{"formula": "Ti2CN", "sg": "Cmmm, no. 65", "xc": "GGA-PBE", "average volume per atom [A^3/atom]": 9.8}
{"formula": "ZnCu2", "sg": "I4/mmm", "xc": "revPBE", "average volume per atom [A^3/atom]": 13.1}
{"formula": "orthorhombic-I hafnia", "sg": "Pbca, no. 61", "case": "(001) biaxial strain, ε = +1.6%", "xc": "CHGNet 0.3.0 (machine-learned potential)", "average volume per atom [A^3/atom]": 11.9, "experiment": "unstrained HfO2 (Pbca): volume 11.04 Å³/atom (diffraction)"}
{"formula": "Sr2CaTi3O9", "sg": "P4/mmm", "case": "at 1.5 GPa", "xc": "rigid-ion Morse (force field)", "average volume per atom [A^3/atom]": 11.7}
{"formula": "bromine trifluoride", "sg": "Cmc2_1, no. 36", "xc": "PET-OMat-S+D3(BJ) (machine-learned potential)", "remark": "doubtful: it relaxed to a cell whose proportions differ from the given one's by over 8%", "average volume per atom [A^3/atom]": 16.6, "experiment": "volume 16.07 Å³/atom (diffraction)"}
{"formula": "copper(II) stannate", "sg": "R32, no. 155", "xc": "SevenNet-l3i5 (machine-learned potential)", "average volume per atom [A^3/atom]": 11.7}
{"formula": "Cd3H4O5", "sg": "P-3m1", "xc": "r2SCAN+D4", "average volume per atom [A^3/atom]": 10.5}
{"formula": "Y5ScTa2O14", "sg": "C2/m", "xc": "GGA-PBEsol", "average volume per atom [A^3/atom]": 12.7}
{"formula": "Hf2TaC3", "sg": "I4/mmm, no. 139", "xc": "GGA-PBEsol", "average volume per atom [A^3/atom]": 11.8}
{"formula": "CaAgGe", "sg": "P-62m", "case": "+1% biaxial strain in the (0001) plane", "xc": "rSCAN", "average volume per atom [A^3/atom]": 21.7}
{"formula": "silver(I) chloride", "sg": "P6_3mc, no. 186", "xc": "GFN1-xTB (tight binding)", "average volume per atom [A^3/atom]": 27.7, "experiment": "AgCl (Fm-3m): volume 21.33 Å³/atom (diffraction)"}
{"formula": "WMo3Te8", "sg": "Pm, no. 6", "xc": "PBE+rVV10L", "average volume per atom [A^3/atom]": 25.9}
{"formula": "Mg5Cd3S8", "sg": "P222, no. 16", "xc": "GGA-PBEsol", "average volume per atom [A^3/atom]": 23.3}
{"formula": "cubic aluminum nitride", "sg": "F-43m, no. 216", "xc": "PET-OMAD-S+D3(BJ) (machine-learned potential)", "average volume per atom [A^3/atom]": 10.3, "experiment": "AlN (P63mc): volume 10.43 Å³/atom (diffraction)"}
{"formula": "zinc tin nitride", "sg": "P-6m2, no. 187", "xc": "PBE+D3", "average volume per atom [A^3/atom]": 15.3}
{"formula": "stannite CZGS", "sg": "I-42m, no. 121", "xc": "SevenNet-0 (machine-learned potential)", "average volume per atom [A^3/atom]": 19.1}
{"formula": "zirconium germanate", "sg": "P-4m2, no. 115", "xc": "GGA-PBE", "average volume per atom [A^3/atom]": 11.0, "experiment": "ZrGeO4 (I41/a): volume 10.41 Å³/atom (diffraction)"}
{"formula": "LiSbSe2", "sg": "I4_1/amd, no. 141", "xc": "PET-OMat-S+D3(BJ) (machine-learned potential)", "average volume per atom [A^3/atom]": 22.0}
{"formula": "B1 tantalum monocarbide", "case": "-1.5% [111] uniaxial strain", "xc": "GGA-PBE", "average volume per atom [A^3/atom]": 11.0, "experiment": "unstrained TaC (Fm-3m): volume 11.04 Å³/atom (diffraction)"}
{"formula": "palladium diselenide", "sg": "Pbca, no. 61", "xc": "rev-vdW-DF2", "average volume per atom [A^3/atom]": 20.1, "experiment": "volume 21.20 Å³/atom (diffraction)"}
{"formula": "La2AlRuSe6", "sg": "P4/mmm, no. 123", "xc": "MACE-MPA-0 (machine-learned potential)", "average volume per atom [A^3/atom]": 23.8}
{"formula": "NaSb", "sg": "P4/mmm, no. 123", "case": "(001) biaxial strain, ε = -1%", "xc": "GGA-PBEsol", "average volume per atom [A^3/atom]": 24.8, "experiment": "unstrained NaSb (P21/c): volume 29.80 Å³/atom (diffraction)"}
{"formula": "aluminium arsenate", "sg": "I-4, no. 82", "xc": "MACE-MPA-0 (machine-learned potential)", "average volume per atom [A^3/atom]": 17.6, "experiment": "AlAsO4 (P3121): volume 13.63 Å³/atom (293 K, diffraction)"}
{"formula": "TaWMo2P4", "sg": "Pmm2", "xc": "GGA-PBE", "average volume per atom [A^3/atom]": 14.9}
{"formula": "CrMnPt2Cd2", "sg": "Pm, no. 6", "xc": "PET-OMat-S (machine-learned potential)", "average volume per atom [A^3/atom]": 21.2}
{"formula": "NaBaNbBiO6", "sg": "F-43m, no. 216", "xc": "r²SCAN", "average volume per atom [A^3/atom]": 14.7}
{"formula": "InGa3TeSe3", "sg": "P3m1, no. 156", "xc": "PET-OMat-S+D3(BJ) (machine-learned potential)", "average volume per atom [A^3/atom]": 27.0}
{"formula": "Al2SiO5", "sg": "Pnnm, no. 58", "case": "(001) biaxial strain, ε = -0.75%", "xc": "rigid-ion Morse (force field)", "average volume per atom [A^3/atom]": 10.4, "experiment": "unstrained Al2SiO5 (Pnnm): volume 10.69 Å³/atom (diffraction)"}
{"formula": "InGa2Sb3", "sg": "C222_1, no. 20", "xc": "GGA-PBEsol", "average volume per atom [A^3/atom]": 30.5}
{"formula": "VTaC2", "sg": "I4_1/amd, no. 141", "case": "+1% [100] uniaxial strain", "xc": "GGA-PBEsol", "average volume per atom [A^3/atom]": 10.1}
{"formula": "WMoO6", "sg": "Imma, no. 74", "case": "+1% [010] uniaxial strain", "xc": "GGA-PBEsol", "average volume per atom [A^3/atom]": 14.0}
{"formula": "Zr2MoN3", "sg": "P-3m1, no. 164", "xc": "GGA-PBEsol", "average volume per atom [A^3/atom]": 11.1}